Calculated properties

We ran GGA-PBE on Li2SnS3 [C2/m] and found that its E_f is -0.90 eV per atom.
When Fr2TeAt6 [No. 164] is calculated with r²SCAN+rVV10, the E_f is -0.73 eV per atom.
Measurements on Rb2SnI6 (Fm-3m) find a volume of 43.36 Å³/atom (diffraction). When Rb2SnI6 [Fm-3m] (compare: elements) is calculated with LDA, the V_LDA is 38.98 Å3/atom and the energy of formation ΔE_f (DFT-LDA) is -0.845 eV per atom.
When trinickel disulphide (Ni3S2) [No. 154] is calculated with r²SCAN, the magnetic moment per atom is 0.00 μ_B/atom.
When HfGeTe3 [C2/m] is calculated with r²SCAN+rVV10, the average volume per atom is 30.5 Å3/atom.
When strontium lanthanum scandium oxide (SrLa2Sc2O7) [No. 139] is calculated with PBE0, the average volume per atom is 14.1 Å3/atom.
When francium copper fluoride (FrCuF3) [No. 5] is calculated with r²SCAN, the largest local moment is 0.75 μB, the μ_0M_s is 0.00 T and the energy gain of the FM state over the most stable alternative spin configuration is -14 meV per magnetic atom.
When Sm(OH)S·H2O [No. 6] is calculated with vdW-DF-cx, the energy above the convex hull of competing phases is 56 meV/atom.